Computed values

- MgVN$_{2}$ (11$\bar{2}$0) [R$\bar{3}$m], 4.3 Å thick: r²SCAN computed VBM–CBM gap 0.15 eV
- vacancy-ordered double perovskite rubidium hexachlorostannate: r²SCAN computed VBM–CBM gap 3.04 eV [experiment: optical gap = 4.42 eV (powder, diffuse reflectance)]
- PbSn2S2Se [Cmc21]: GW (G0W0 from r2SCAN) computed VBM–CBM gap 1.10 eV
- EuCo$_{2}$P$_{2}$ [I4/mmm]: HISS computed VBM–CBM gap 0.00 eV [experiment: band gap = 0 eV (a metal, no gap)]
- Ag$_{2}$In$_{3}$Bi (110) [Fmm2], 9.9 Å thick: r²SCAN computed VBM–CBM gap 0.00 eV
- zirconium diboride, (10-11) film, roughly 13 Å in thickness, outermost Zr sites occupied by Ta: vdW-DF3-opt1 computed VBM–CBM gap 0.00 eV
- La$_{3}$RhPt$_{2}$Sn$_{3}$ (10$\bar{1}$0) [P$\bar{6}$2m], 19.7 Å thick: HSE computed VBM–CBM gap 0.00 eV
- SrCuZn [P$\bar{6}$2m]: HSE12s computed VBM–CBM gap 0.00 eV
- ZrSnTe$_{4}$ [Cmc2$_{1}$], sheet, 2-layer: HSE06+D3(BJ) computed VBM–CBM gap 0.91 eV
- BaMgAu$_{2}$Zn, (100) film, roughly 9 Å in thickness, outermost Au sites occupied by Cd: HISS computed VBM–CBM gap 0.00 eV
- HgO [C2/c]: rev-vdW-DF2 computed VBM–CBM gap 1.04 eV [experiment: HgO (Pnma): band gap = 2.15 eV (300 K)]
- In$_{5}$NP$_{2}$Sb$_{2}$ (11$\bar{2}$0) [R3m], 6.3 Å thick: r²SCAN (remark: doubtful: the cells may differ in a second way, such as a distortion that only some of them made, so their differences needn't come from the stated change) computed VBM–CBM gap 0.76 eV
- 1T-tantalum carbosulfide [P$\bar{3}$m1]: DFT-LDA computed VBM–CBM gap 0.00 eV
- Mn$_{2}$FeSn (110) [F$\bar{4}$3m], 8.4 Å thick: GGA-PBEsol computed VBM–CBM gap 0.00 eV
- Co$_{5}$Se$_{8}$ (001) [F$\bar{4}$3m], 14.5 Å thick: r²SCAN computed VBM–CBM gap 0.00 eV
- LaNiRuAl$_{2}$ [P4/nmm]: r²SCAN computed VBM–CBM gap 0.00 eV
- HfAuAl (11$\bar{2}$0) [P$\bar{6}$m2], 11.0 Å thick: HSE computed VBM–CBM gap 0.00 eV
- Mg$_{3}$Zn$_{2}$CdS$_{3}$Se$_{3}$ [Cm]: r²SCAN computed VBM–CBM gap 2.32 eV
- BaCaZnIn (110) [F$\bar{4}$3m], 5.5 Å thick: HSE computed VBM–CBM gap 0.00 eV
- Ag2CdP2S6 [C2/c], sheet, 2 layers: HSE06+D3 computed VBM–CBM gap 3.08 eV [experiment: bulk Ag2CdP2S6 (C2/c): band gap = 2.49 eV (298 K, diffuse reflectance)]
- CoFePdNi [P2/m]: GGA-PBEsol computed VBM–CBM gap 0.00 eV
- MgPb$_{3}$S$_{2}$Se$_{2}$ (10$\bar{1}$0) [R$\bar{3}$m], 5.9 Å thick: AM05 computed VBM–CBM gap 0.88 eV
- SnGe2Se2Te [Cmc21], (100) surface, 8.7 Å film: vdW-DF2 computed VBM–CBM gap 0.95 eV
- Cd$_{4}$S$_{3}$Se [Cm]: PBE0 computed VBM–CBM gap 2.34 eV